Computed values

With SevenNet-l3i5+D3(BJ) (machine-learned potential), we obtain for KAuO2 (potassium aurate(III)) [C2/m] (remark: without LO-TO splitting) a maximum zone-center phonon frequency (no LO-TO splitting) of 539 cm^-1.
Calculations on ordered Ga0.5Al0.5As0.5Sb0.5 [P3m1] with DFT (PBEsol) (remark: without LO-TO splitting) yield a maximum zone-center phonon frequency (no LO-TO splitting) of 324 cm^-1.
With HSE06 hybrid DFT, we obtain for VZn2Al [C2/m] an atomic volume of 13.9 Å^3/atom.
With r2SCAN meta-GGA, we obtain for ordered Sn0.5Si0.5O2 [Pnc2] a density of 5.952 g/cm^3, an average nearest-neighbour interatomic distance of 1.773 Å, a lattice constant a of 4.810 Å, a unit-cell parameter b of 4.479 Å, a unit-cell parameter c of 5.459 Å and an average distance from the Sn site to its 6 nearest neighbors of 2.043 Å.
Calculations on AlBN2 [Pc] with GW (G0W0 from HSE06) yield a computed direct band gap of 5.035 eV.
With r2SCAN meta-GGA, we obtain for theta-aluminium oxide (uniaxial strain ∥ [010]: -1.5%) an atomic volume of 9.3 Å^3/atom. Measurements on unstrained Al2O3 (C2/m) find a volume of 9.37 Å³/atom (diffraction).
Calculations on MgY2Rh2 [Immm] (under 1.5 GPa) with r2SCAN+SOC yield an atomic volume of 20.5 Å^3/atom.
Calculations on Y3Sc2InN6 [C2/m] (+3.6% uniaxial strain along [010]) with AM05 yield an atomic volume of 13.3 Å^3/atom.
With PET-OMat-S (machine-learned potential), we obtain for ordered NdNiGe0.5Si0.5 [P-6m2] (remark: without LO-TO splitting) a maximum zone-center phonon frequency (no LO-TO splitting) of 314 cm^-1.
Calculations on BeCd3Te4 [Cm] with DFT (PBEsol) yield a G_Hill of 16.73 GPa, an aggregate Young's modulus Y (VRH) of 44.52 GPa, a maximum zone-centre vibrational frequency of the computational cell of 411.2 cm^-1, an enthalpy of mixing ΔH_mix from the P63mc end members CdTe and BeTe of 48.92 meV per atom, a νH of 0.331 and an isotropic aggregate VP of 3.388 km s⁻¹.
Calculations on GaB5P6 [P31m] with r2SCAN meta-GGA yield a heat of formation of -0.37 eV per atom.
With r2SCAN meta-GGA, we obtain for two-layer pseudowollastonite (CaSiO3) [C2/c] (+2% biaxial strain in the (001) plane, other dimensions held) a lowest zone-centre optic mode frequency (negative when imaginary) of 55.79 cm^-1, an ε∞ (isotropic average) of 2.681 and a n∞ (orientational average) of 1.637. When unstrained CaSiO3 (pseudowollastonite, C2/c) is measured, the refractive index is 1.611 (at 589 nm).